Calculated properties

Na₃SbTe₄ (space group Cmmm, no. 65)
functional: PBEsol
cell volume per atom: 29.8 Å³ per atom

alpha-bismuth selenide, uniaxially strained by +1.5% along [11̄00]
functional: PET-OMat-S+D3(BJ) (machine-learned potential)
cell volume per atom: 28.5 Å³ per atom
lab value: unstrained Bi2Se3 (R-3m): volume 28.38 Å³/atom (diffraction)

CsAgCdTe₂ (space group I4̄m2, no. 119)
functional: PBEsol
cell volume per atom: 32.2 Å³ per atom

ZnAl4As4S (space group R3m)
functional: MACE-MPA-0 (machine-learned potential)
cell volume per atom: 22.8 Å³ per atom